Simulation summary

Crystal  Space group  Case  Method  Remark  Result  expt.
Au2PdIn3Sn6  No. 8  -  PBEsol  -  shortest distance from Au to its first shell of neighbours 2.809 Å; longest distance from Au to its first shell of neighbours 2.944 Å  -
MnP-type nickel monosilicide  -  -  LDA  doubtful: it includes the strain energy of another functional's geometry  formation energy -0.6 eV per atom  formation enthalpy -0.435 eV/atom (298 K)
In2O (indium suboxide)  No. 224  -  LDA  -  theoretical band gap 0.0 eV  -
CsPbBrCl2 perovskite  No. 123  -  GW (G0W0@PBE)  -  theoretical smallest direct gap 2.710 eV  CsPbBrCl2 (alloy, Pnma): band gap 2.88 eV
wurtzite silicon carbide  -  uniaxial strain ε = -2.25% along [11-20]  PBE  -  hole mass (harmonic mean over directions) 0.691 m_e  unstrained SiC (phase not stated): hole mass 1 m_e
TiInO3  No. 161  -  PET-OMat-S (machine-learned potential)  -  shear modulus (Hill average) 50.25 GPa; Young's modulus (Hill average) 132.0 GPa; elastic constant C11 216.2 GPa; elastic constant C12 94.15 GPa; elastic constant C13 87.72 GPa; elastic constant C33 128.4 GPa  -
Al4P2AsSb  No. 6  -  r2SCAN  -  hole mass (harmonic mean over directions) 0.267 m_e; shear modulus (Hill average) 43.82 GPa; Young's modulus (Hill average) 110.0 GPa; Poisson's ratio (Hill average) 0.256; Vickers hardness (empirical estimate) 6.617 GPa  -
InAl3Sb2As2  No. 38  -  PBEsol  -  transverse speed of sound in a polycrystal 2.587 km/s; elastic Debye temperature 285.2 K  -
TlGaTe2 (thallium gallium telluride)  No. 140  ε = -4.5% along [001], all other strain components zero  PBE  -  energy relative to the unstrained cell 12.62 meV/atom; uniaxial stress, positive in tension -2.890 GPa  -
WSSe  No. 164  uniaxial strain ε = +1.2% along [1-100]  PET-MAD-S 1.6+D3(BJ) (machine-learned potential)  -  volume 19 Å³ per atom  -
Ga3P2Sb  P3m1  on the lattice of In3P2Sb  MACE-MPA-0 (machine-learned potential)  -  elastic constant C44 21.93 GPa; Poisson's ratio (Hill average) -0.012; longitudinal speed of sound in a polycrystal 3.461 km/s; transverse speed of sound in a polycrystal 2.461 km/s; elastic Debye temperature 256.6 K  -
BaSi6N8  No. 44  shear strain of +5.4% between the [001] and [010] directions  PBEsol  -  mean electron effective mass 1.04 electron masses  -
TiSiC2  No. 160  -  LDA (VWN)  -  hole mass (harmonic mean over directions) 1.381 m_e  -
KRbCd2O3  No. 166  P = 3 GPa  r2SCAN  -  volume 23 Å³ per atom  -
HfSnGeSiS8  No. 3  -  PBEsol  -  density 4.642 g/cm³; mean distance to the nearest neighbour 2.266 Å; lattice constant a 5.753 Å; lattice constant b 14.10 Å; lattice constant c 5.774 Å; β of the conventional cell 91.91 °  -
KGaSnO4  No. 173  -  LDA  -  mean electron effective mass 0.34 electron masses  -
LaY  No. 187  P = 4 GPa  SCAN  -  theoretical band gap 0.0 eV  LaY (phase not stated) at ambient pressure: band gap 0 eV (a metal, no gap)
In2GaAlP4  No. 8  -  PBE  -  mean distance from the P site to its 4 nearest neighbours 2.483 Å  -
α-bismuth selenide  -  -  PBE+D3  -  volume 29 Å³ per atom  volume 28.38 Å³/atom (diffraction)
CdZnSSe  No. 156  -  Stillinger-Weber (force field)  -  volume 24 Å³ per atom  -
Cu2O  Pn-3m  -  SevenNet-l3i5 (machine-learned potential)  -  volume 13 Å³ per atom  volume 12.96 Å³/atom (diffraction)
Ba3ZrTi2O9  Cmm2  -  rVV10  -  formation energy -3.4 eV per atom  -
Mn2Ni3Zn  No. 123  -  vdW-DF2  -  density of states within about 0.4 eV of the Fermi level 0.637 states/eV per atom; spin polarisation near the Fermi level -31.93 %; largest spin moment on one atom 3.435 μB  -
TiWVC2  No. 160  -  LAK  -  density of states within about 0.2 eV of the Fermi level 0.389 states/eV per atom  -
WTiS2Te2  No. 187  -  PBEsol  doubtful: it includes the strain energy of another functional's geometry  formation energy -0.7 eV per atom  -
WMoS2Se2  No. 8  (100) biaxial strain, ε = +1.5%  r2SCAN+D3(BJ)  -  hole mass (harmonic mean over directions) 0.705 m_e; energy relative to the unstrained cell 6.659 meV/atom; mean in-plane stress, positive in tension 3.736 GPa  -
CaCO3 (calcium carbonate)  No. 62  uniaxial strain ε = -1% along [001]  PBE+D4  -  theoretical band gap 4.7 eV  -
Cd2SSe  Cm  -  r2SCAN  -  lattice constant a 15.70 Å; lattice constant b 4.255 Å; lattice constant c 10.11 Å; density 5.135 g/cm³; mean distance to the nearest neighbour 2.577 Å; β of the conventional cell 105.3 °  -
double perovskite Cs2InSbBr6  -  -  PBE  -  longitudinal speed of sound in a polycrystal 2.675 km/s; transverse speed of sound in a polycrystal 1.329 km/s; elastic Debye temperature 129.8 K  -
FeZnTe2  No. 115  -  rev-vdW-DF2  -  largest spin moment on one atom 2.693 μB  -
BiMn2SbO6  R3  spins alternating (0001) planes  SCAN  -  largest spin moment on one atom 4.272 μB  -
AuGaTe2  P-3m1  -  PET-OMat-S (machine-learned potential)  -  volume 26 Å³ per atom  -